Within HSE, rhombohedral MgGaAsS [R3m] is found to have a calculated band gap of 2.0 eV.
orthorhombic LiPt2Cu3 [Pmmm] was studied in r²SCAN, where its bulk modulus equals 158 GPa.
Within r²SCAN+U, scaled to measurement, insoluble anhydrite (CaSO4) is found to have an energy of Mn²⁺'s emission from r2SCAN+U of 2.56 eV.
Within GGA-PBEsol, garnet-type La3Sc2Ga3O12 is found to have a net magnetic moment of 0.0 μB per atom.
Within r²SCAN+rVV10, CsAlMo2O8 [P-3m1] is found to have a bulk modulus of 42 GPa.
Within r²SCAN+rVV10, a neutral O vacancy in Li3BiO4 [P42/mnm] is found to have a change of the net moment by a vacancy of 0.00 μB.
The (001) surface of CdIn39Bi39O [Pm] was studied in r²SCAN+rVV10, where its surface energy equals 0.3 J/m².
Within r²SCAN+rVV10, orthorhombic PrAsS [Pnma] is found to have a bulk modulus of 77 GPa.
Within HSE, α-ScO(OH) [Pnma] is found to have a calculated band gap of 6.5 eV.
Zr4Pt7Zn5 [P-43m] was studied in r²SCAN+rVV10, where its formation energy equals -0.8 eV per atom.
trigonal Fe2Co3Al [P-3m1] was studied in r²SCAN, where its density equals 7.67 g/cm³, its energy above competing phases equals -5 meV/atom, its cohesive energy equals 4.86 eV/atom and its states at Fermi level equals 0.16 per eV per atom.
Within r²SCAN, Li7Ta11N16 [P2/m] is found to have a calculated band gap of 0.0 eV.
tetragonal Fe2Ti3O8 [P4_32_12] was studied in r²SCAN+U, where its density equals 4.19 g/cm³ and its energy above competing phases equals 26 meV/atom.
rhombohedral Cs2Rb2(BF4)2Te [R-3m] was studied in r²SCAN, where its calculated band gap equals 2.8 eV.
trigonal Ge2As2S6ClF [P3] was studied in HSE06+D3, where its formation energy equals -0.5 eV per atom.
Within r²SCAN, the tetragonal V2W(105) surface [I4/mmm] is found to have a surface energy of 3.0 J/m².
As measured, BaRuO3 (3C cubic perovskite, Pm-3m) has a saturation moment per atom of 0.16 μB. BaRuO3 [P21/m] was studied in r²SCAN, where its largest atomic moment equals 0.69 μB, its magnetisation equals 0.00 T and its lead of parallel spins over the best other order equals -28 meV per magnetic atom.
C on the N site (CN) in orthorhombic GaN [Pbca] was studied in r²SCAN, against HSE06's band edges, where its dopant acceptor level above the valence-band top equals 1.01 eV and its defect's deepest level, from the nearer band edge equals 1.01 eV.
Within r²SCAN, cubic Mo3Ga2N [P4_132] is found to have a volume of 13 Å³ per atom.
Within r²SCAN+U, monoclinic TlAl7Cr7SnSb8O48 [C2] (remark: the magnetic order is undecided) is found to have a net magnetic moment of 0.2 μB per atom.
Within r²SCAN, the triclinic Sr3La5Mn4Ta4O24(110) surface [P1] is found to have a surface energy of 1.0 J/m².
Within r²SCAN, α-HfMo2O8 is found to have a formation energy of -2.6 eV per atom.
In the lab, ThSi (Pnma) shows a formation enthalpy of -30.6 kcal/mol (298 K). orthorhombic ThSi [Cmcm] was studied in r²SCAN+rVV10, where its formation energy equals -0.7 eV per atom.
the orthorhombic MoIrB(210) surface [Pnma] was studied in r²SCAN, where its surface energy equals 2.3 J/m².